DFT results

* ordered Hf$_{0.75}$Zr$_{0.25}$Se$_{2}$ (P2/m, monoclinic): PBE+D3(BJ) formation energy -1.34 eV per atom
* ordered InSe$_{0.5}$S$_{0.5}$ (R3m, rhombohedral), 2D sheet, 1-layer slab: LDA (remark: doubtful: it includes the strain energy of another functional's geometry) formation energy -0.51 eV per atom
* Sn$_{3}$Se$_{5}$S (R3, rhombohedral): PET-OMAD-S+D3(BJ) (machine-learned potential) formation energy -0.40 eV per atom
* CaI2 (Pnnm): LDA formation energy -2.01 eV per atom; vs measured: CaI2 (CdI2 type, P-3m1): formation enthalpy -1.847 eV/atom (298 K)
* Zr$_{2}$AlN MAX phase: LDA (remark: doubtful: it includes the strain energy of another functional's geometry) formation energy -1.38 eV per atom
* ordered Sn$_{0.5}$Ge$_{0.5}$ (Pmna, orthorhombic): LDA (remark: doubtful: it includes the strain energy of another functional's geometry) formation energy 0.06 eV per atom
* Zr$_{3}$C$_{2}$N (P6$_{3}$22, hexagonal): PBEsol formation energy -1.12 eV per atom
* CuPt-ordered GaP$_{0.5}$As$_{0.5}$: PBEsol (remark: doubtful: it includes the strain energy of another functional's geometry) formation energy -0.32 eV per atom
* Gd$_{4}$Lu$_{3}$ScO$_{12}$ (P$\bar{1}$, triclinic): PBE (remark: doubtful) formation energy -3.44 eV per atom
* Pt$_{4}$NiPdSi$_{3}$ (Pm, monoclinic): AM05 formation energy -0.72 eV per atom
* Ti$_{2}$SnGeO$_{8}$ (P$\bar{1}$, triclinic): PBEsol formation energy -2.41 eV per atom
* Sn$_{2}$FeTaO$_{6}$ (Fm$\bar{3}$m, cubic): PBE (remark: not the ground state; doubtful: it includes the strain energy of another functional's geometry) formation energy -1.59 eV per atom
* HfZrO4 (Pmmn): PBE (remark: doubtful: it includes the strain energy of another functional's geometry) formation energy -3.47 eV per atom
* CuInO$_{2}$ (R3m, rhombohedral): r2SCAN (remark: doubtful: it includes the strain energy of another functional's geometry) formation energy -1.02 eV per atom
* RbC$_{8}$ (P6/mmm, hexagonal): PW91 (remark: doubtful: it includes the strain energy of another functional's geometry) formation energy -0.04 eV per atom; vs measured: RbC8 (Fddd): formation enthalpy -11.6 kcal/mol, or -0.0559 eV/atom (298 K)
* 3R-ZnIn$_{2}$S$_{4}$: LDA (remark: doubtful: it includes the strain energy of another functional's geometry) formation energy -0.70 eV per atom
* GaAlAsSb (R3m, rhombohedral): PBEsol+D3(BJ) (remark: doubtful: it includes the strain energy of another functional's geometry) formation energy -0.12 eV per atom
* V$_{3}$BiSb (R$\bar{3}$m, rhombohedral): PBEsol formation energy -0.03 eV per atom
* MgScGaO$_{4}$ (R3m, rhombohedral): PBE (remark: doubtful: it includes the strain energy of another functional's geometry) formation energy -2.63 eV per atom
* demicheleite-(Cl) (BiSCl) (Pnma, orthorhombic): SevenNet-0+D3(BJ) (machine-learned potential) formation energy -0.83 eV per atom; vs measured: formation enthalpy -208 kJ/mol, or -0.717 eV per atom (give or take 0.023, at 298 K, from decomposition pressures)
* SrZrGaSb (Amm2, orthorhombic): PBE formation energy -0.44 eV per atom
* ordered Ga$_{0.5}$Al$_{0.5}$P (R3m, rhombohedral): RPBE formation energy -0.53 eV per atom
* MgGeO$_{3}$ (C2/m, monoclinic): PBE (remark: doubtful: it includes the strain energy of another functional's geometry) formation energy -2.11 eV per atom; vs measured: MgGeO3 (phase not stated): formation enthalpy -1208.3 kJ/mol, or -2.5046 eV/atom (298 K)
* Cd3HgSTe3 (P3m1): PBEsol formation energy -0.34 eV per atom